Simulation summary

Within HSE06 hybrid DFT, anti-K2NiF4-type Ca4Sb2O is found to have a volume of 26 Å^3/atom. Experiment gives Ca4Sb2O (I4/mmm) a volume of 25.53 Å³/atom (diffraction).